LiI (#194) by rev-vdW-DF2 -> cell volume per atom 26.3 Å³ per atom; vs observed: LiI (Fm-3m): volume 27.00 Å³/atom (diffraction)
V4AgAuS8 (#8), at 1.5 GPa by HLE17 -> density of states within about 0.4 eV of the Fermi energy 0.638 states/eV per atom
Mn2CoAl (#216), ε_biax = +1.5% in the (110) plane by r²SCAN -> largest local spin magnetic moment μ_spin 3.634 Bohr magnetons, energy difference ΔE with respect to the unstrained lattice 5.194 meV per atom, average in-plane stress (tensile positive) 4.239 GPa
LiO2Cl (#63) by vdW-DF2 -> bulk modulus B 28 GPa
Rb6GaBAs4 (#5) by HSE06 (remark: doubtful) -> mh* (harmonic average over directions) 2.598 mₑ
Bi2OS2 (#129) by r²SCAN+D3(BJ) -> electron band mass 0.21 mₑ
BaCaAl4O8 (#6), ε_biax = -2.25% in the (100) plane, all other strains zero by PBEsol -> median optical transition energy E_med 11.41 eV, energy difference ΔE with respect to the unstrained lattice 13.08 meV per atom, average in-plane stress (tensile positive) -8.395 GPa
high quartz (SiO2) by GW (G0W0@PBE) -> theoretical lowest direct bandgap 8.927 eV; vs observed: SiO2 (P42/mnm): optical gap 8.75 eV (single crystal, 290 K, optical absorption threshold)
C7H7ClO4 (#2), ε_biax = +4.5% in the (010) plane by r²SCAN+D3(BJ) (remark: doubtful) -> mh* (harmonic average over directions) 5.462 mₑ
C5H5NO3S (P21/c), at 2 GPa by HSE06+D3(BJ) -> theoretical lowest direct bandgap 4.299 eV
Mg6RuS6O2 (#139) by HSE06 -> ΔEf -1.41 eV/atom
CuTe (#136) by LDA -> density of states within about 0.2 eV of the Fermi energy 0.894 states/eV per atom
SnSi7C3Ge5 (#160) by PET-MAD-S 1.6 (machine-learned potential) -> ΔEf 0.32 eV/atom
UPdSn (#191) by PBEsol (remark: without LO-TO splitting) -> top zone-centre optical mode 215 cm-1
Ba2Si3O8 (#12), lattice parameters set to Sr2Si3O8 values by PBEsol -> theoretical band gap Eg 3.77 eV
Sn3SeTe2 (I4/mmm), at 4 GPa by HSE06 -> theoretical band gap Eg 0.00 eV
MgZn2O3 (#119) by AM05 (remark: doubtful: it includes the strain energy of another functional's geometry) -> ΔEf -1.76 eV/atom
Rb2LaInTe4 (P2/m) by r²SCAN -> volumetric mass density 4.969 g/cm3, average nearest-neighbor distance 3.251 angstrom, cell length a 8.029 angstrom, unit cell dimension b 4.547 angstrom, unit-cell edge length c 8.976 angstrom, lattice angle β of the conventional cell 107.5 deg
Sr2LaWO6 (C2/m) by r²SCAN -> cell volume per atom 15.0 Å³ per atom
monoclinic L-histidine (C6H9N3O2) by HSE06+D3(BJ) -> electron band mass 3.48 mₑ
HfPt2S6 (#162) by GW (G0W0@r²SCAN) -> theoretical band gap Eg 1.99 eV
Ag2HgPbS2Te2 (#39), lattice parameters set to Ag2HgGeS2Te2 values by PBEsol -> 589 nm reflectivity 33.19 %, index of refraction at 589 nm 2.966, imaginary part of the refractive index at 589 nm 1.425, index of refraction at 193 nm 1.545, imaginary part of the refractive index at 193 nm 1.915
SrAl2P2 (#194) by LDA -> ΔEf -0.79 eV/atom
TaIr (#221) by LDA (remark: without LO-TO splitting) -> top zone-centre optical mode 71 cm-1
skippenite (Bi2Se2Te) (#166), ε_biax = +1.5% in the (11-20) plane by r²SCAN+D3(BJ) -> cell volume per atom 31.5 Å³ per atom; vs observed: unstrained Bi2Se2Te (R-3m): volume 29.43 Å³/atom (diffraction)
MnPtCoAl (#216) by HSE06 -> cell volume per atom 13.6 Å³ per atom
SnMo3S2Se6 (P3m1) by vdW-DF-cx -> density of states within about 0.4 eV of the Fermi energy 0.193 states/eV per atom
ZnGa2GeO6 (#187), lattice parameters set to ZnIn2GeO6 values by r²SCAN -> average nearest-neighbor distance 1.948 angstrom, average nearest-neighbor distance at the 6-coordinate Ga site 2.186 angstrom
β-HgS (F-43m) by vdW-DF3-opt1 -> ΔEf -0.20 eV/atom; vs observed: formation enthalpy -53.6 kJ/mol (metacinnabar, 298.15 K)
CaPS3 (R-3) by r²SCAN+D3(BJ) -> ΔEf -1.27 eV/atom
Sr2GaTe4 (#11) by PBEsol -> density of states within about 0.4 eV of the Fermi energy 0.096 states/eV per atom
AgCuBi (#139) by LDA (remark: without LO-TO splitting) -> top zone-centre optical mode 193 cm-1